First-principles data

Experimentally, GeSe (Pnma) has an electron affinity of 4.27 eV (ionisation energy less the band gap). We ran HSE06@PBE on a free-standing 2D crystal of α-germanium(II) selenide (Pnma) (thickness 1 layer) and found that its conduction band minimum below the vacuum level is 3.15 eV.
When the (010) surface of CdP4 (P21/c) (5.1 Å film) is calculated with DFT (PBEsol) (remark: doubtful: the cells may differ in a second way, such as a distortion that only some of them made, so their differences needn't come from the stated change), the conduction band minimum below the vacuum level is 4.84 eV.
We ran DFT (PBEsol) on V<sub>Ru</sub><sup>×</sup> in RuRh (R-3m) (32 atoms/cell) and found that its density of states N(E) averaged over approximately E<sub>F</sub> ± 0.4 eV is 1.114 states/eV per atom.
We ran DFT (PBEsol) on the (100) β-elemental tin surface (I4<sub>1</sub>/amd) (8.9 Å thick film) and found that its density of states N(E) averaged over approximately E<sub>F</sub> ± 0.4 eV is 0.598 states/eV per atom.
We ran DFT (PBEsol) on MgZnO<sub>2</sub> (Cmmm) and found that its static dielectric constant is 7.1.
We ran DFT (PBEsol) on the (110) MoSi2-type HfPd<sub>2</sub> surface (12.1 Å thick film) and found that its density of states N(E) averaged over approximately E<sub>F</sub> ± 0.2 eV is 0.547 states/eV per atom.
When the (001) surface of MoSi2-type Hf2Cu (I4/mmm) (11.0 Å film) is calculated with DFT (PBEsol), the density of states N(E) averaged over approximately E<sub>F</sub> ± 0.2 eV is 1.698 states/eV per atom.
In the lab, ScAlO3 (Pnma) shows a bulk modulus of 218 GPa (isothermal equation of state from diffraction to 5.2 GPa). When scandium orthoaluminate (ScAlO<sub>3</sub>) (R3c) is calculated with rigid-ion Morse (force field), the incompressibility is 211 GPa.
We ran revPBE on CoMoSi4 (Cmmm) and found that its total magnetic moment per atom is 0.11 Bohr magnetons per atom.
We ran DFT (PBE) on Ge<sub>2</sub>Si<sub>3</sub>O<sub>10</sub> (C2) and found that its lattice constant a is 10.57 Å, its cell parameter along the b axis is 12.40 Å and its cell length c is 7.418 Å.
When the (110) diamond-cubic germanium surface (Fd-3m) (H-capped slab of thickness 6.0 Å) is calculated with SCAN, the conduction band minimum below the vacuum level is 3.38 eV.
When the (100) HfSiS surface (P4/nmm) (8.8 Å thick film) is calculated with WC (remark: doubtful: it includes the strain energy of another functional's geometry), the E<sub>surf</sub> is 1.87 J/m².